| formula | observed | theory | remark | result |
|---|---|---|---|---|
| α-bismuth orthotantalate | - | r2SCAN+D3 | of the electrons alone, at long wavelengths | refraction index 2.32; birefringence δ 0.0701 |
| perovskite neodymium scandium oxide | volume 12.91 Å³/atom (diffraction) | rev-vdW-DF2 | - | V/N 13.0 Å^3/atom |